- MnTiHfSr₃O₉ in P3m1: r2SCAN density 6.257 g/cm^3, average nearest-neighbor distance ⟨dNN⟩ 2.089 Å, lattice parameter a 5.558 Å, lattice constant c 6.826 Å, average Sr-site bond length (12 nearest neighbors) 2.783 Å
- MoLa₂O₂ in I4/mmm: r2SCAN density 6.045 g/cm^3, average nearest-neighbor distance ⟨dNN⟩ 2.597 Å, lattice parameter a 3.860 Å, lattice constant c 14.96 Å, average Mo-site bond length (20 nearest neighbors) 3.917 Å
- PdMo₅ in Cmmm: r2SCAN density 10.42 g/cm^3, average nearest-neighbor distance ⟨dNN⟩ 2.697 Å, lattice parameter a 4.397 Å, cell length b 13.14 Å, lattice constant c 3.234 Å, avg. 1NN shell distance (Mo site) 2.882 Å
- tungsten disulphide in Pa3̄: r2SCAN+rVV10 density 8.075 g/cm^3, average nearest-neighbor distance ⟨dNN⟩ 2.416 Å, lattice parameter a 5.886 Å, min. NN distance for W 2.416 Å; vs measured: WS2 (P63/mmc): density = 7.4 g/cm³
- Cs2NaScCl6 double perovskite in Fm-3m, +2% biaxial strain in the (001) plane: HSE06 density 2.965 g/cm^3, average nearest-neighbor distance ⟨dNN⟩ 2.778 Å, shortest Sc–neighbor distance in the first coordination shell 2.487 Å, longest Sc bond length in the first coordination shell 2.509 Å, strain component in the direction normal to (001) -1.175 %
- In₂Sr₃O₅Te in P4/mmm: HSE06 density 5.823 g/cm^3, average nearest-neighbor distance ⟨dNN⟩ 2.385 Å, lattice parameter a 4.188 Å, lattice constant c 11.38 Å, average In-site bond length (5 nearest neighbors) 2.101 Å
- IrMo₂WO₈ in P2/m: r2SCAN density 8.678 g/cm^3, average nearest-neighbor distance ⟨dNN⟩ 1.949 Å, lattice parameter a 4.842 Å, cell length b 2.842 Å, lattice constant c 9.675 Å, conventional-cell β 90.23 °
- Co₄Ag in I4/m: PBEsol density 9.814 g/cm^3, average nearest-neighbor distance ⟨dNN⟩ 2.419 Å, lattice parameter a 5.673 Å, lattice constant c 3.614 Å, average Ag-site bond length (12 nearest neighbors) 2.570 Å
- stannous bromide in P4₂/mnm: r2SCAN+rVV10 density 4.298 g/cm^3, average nearest-neighbor distance ⟨dNN⟩ 2.949 Å, lattice parameter a 7.014 Å, lattice constant c 4.374 Å, min. NN distance for Sn 2.949 Å; vs measured: SnBr2 (Pnma): density = 4.923 g/cm³
- SnSrBaS₄ in P2₁/m: HSE06 density 3.879 g/cm^3, average nearest-neighbor distance ⟨dNN⟩ 2.569 Å, lattice parameter a 7.082 Å, cell length b 6.993 Å, lattice constant c 8.561 Å, conventional-cell β 107.6 °
- Ca₂SbI in P3m1: PBEsol density 3.617 g/cm^3, average nearest-neighbor distance ⟨dNN⟩ 3.079 Å, lattice parameter a 4.656 Å, lattice constant c 8.042 Å, average Sb-site bond length (6 nearest neighbors) 3.084 Å
- TlPd₅Sb in P4/mmm: r2SCAN density 11.51 g/cm^3, average nearest-neighbor distance ⟨dNN⟩ 2.705 Å, lattice parameter a 4.106 Å, lattice constant c 7.341 Å, average Tl-site bond length (12 nearest neighbors) 2.886 Å
- LN in P4mm: HSE06 density 3.945 g/cm^3, average nearest-neighbor distance ⟨dNN⟩ 1.910 Å, lattice parameter a 3.885 Å, lattice constant c 4.123 Å, average Li-site bond length (8 nearest neighbors) 2.511 Å; vs measured: LiNbO3 (trigonal 3m, R3c): density = 4.64 g/cm³ (single crystal)
- AlNiPdHf in F4̄3m: r2SCAN density 10.22 g/cm^3, average nearest-neighbor distance ⟨dNN⟩ 2.694 Å, lattice parameter a 6.222 Å, min. NN distance for Pd 2.694 Å
- AlCr₄CuSe₈ in F4̄3m, -1% [110] uniaxial strain: PBEsol density 5.564 g/cm^3, average nearest-neighbor distance ⟨dNN⟩ 2.418 Å, shortest Al–neighbor distance in the first coordination shell 2.407 Å, longest Al bond length in the first coordination shell 2.413 Å, mean transverse strain ε_trans 0.320 %
- Cu₃WTi₄ in P4/mmm: r2SCAN density 7.894 g/cm^3, average nearest-neighbor distance ⟨dNN⟩ 2.677 Å, lattice parameter a 3.131 Å, lattice constant c 12.14 Å, average W-site bond length (8 nearest neighbors) 2.691 Å
- Ir₇CoMn₄ in C2: PBEsol (remark: not the ground state; doubtful) density 17.62 g/cm^3, average nearest-neighbor distance ⟨dNN⟩ 2.576 Å, lattice parameter a 8.704 Å, cell length b 7.913 Å, lattice constant c 4.520 Å, conventional-cell β 100.6 °
- W₅Mo₂ in R3̄m: r2SCAN density 16.64 g/cm^3, average nearest-neighbor distance ⟨dNN⟩ 2.740 Å, lattice parameter a 4.473 Å, lattice constant c 19.20 Å, average Mo-site bond length (8 nearest neighbors) 2.740 Å
- titania in P6₂22, starting from the P6222 structure: r2SCAN density 2.234 g/cm^3, average nearest-neighbor distance ⟨dNN⟩ 1.812 Å, lattice parameter a 5.720 Å, lattice constant c 6.286 Å, min. NN distance for Ti 1.812 Å; vs measured: TiO2 (rutile, P42/mnm): density = 4.24 g/cm³ (specific gravity)
- TaW2Mo3Co7 in R3m: r2SCAN density 12.29 g/cm^3, average nearest-neighbor distance ⟨dNN⟩ 2.488 Å, lattice parameter a 4.757 Å, lattice constant c 25.84 Å, average Ta-site bond length (14 nearest neighbors) 2.805 Å
- BaSeP₂O₈ in C2/m: HSE06 density 4.017 g/cm^3, average nearest-neighbor distance ⟨dNN⟩ 1.668 Å, lattice parameter a 8.165 Å, cell length b 5.227 Å, lattice constant c 7.896 Å, conventional-cell β 94.66 °
- epsilon-InSe in P-6m2: r2SCAN+D3(BJ) density 5.443 g/cm^3, average nearest-neighbor distance ⟨dNN⟩ 2.643 Å, lattice parameter a 4.023 Å, lattice constant c 16.88 Å, min. NN distance for In 2.643 Å; vs measured: a = 4.005, c = 16.64 Å (X-ray diffraction); InSe (phase not stated): density = 5.55 g/cm³
- SnLi₂I₄ in P1, P1-ordered, unlike-pair fraction 38%: PBEsol density 4.661 g/cm^3, average nearest-neighbor distance ⟨dNN⟩ 2.918 Å, lattice parameter a 8.227 Å, cell length b 8.354 Å, lattice constant c 8.618 Å
- W3NbS6Te2 in Imm2: r2SCAN+D3(BJ) density 7.477 g/cm^3, average nearest-neighbor distance ⟨dNN⟩ 2.462 Å, lattice parameter a 3.279 Å, cell length b 26.03 Å, lattice constant c 5.683 Å, average Nb-site bond length (6 nearest neighbors) 2.458 Å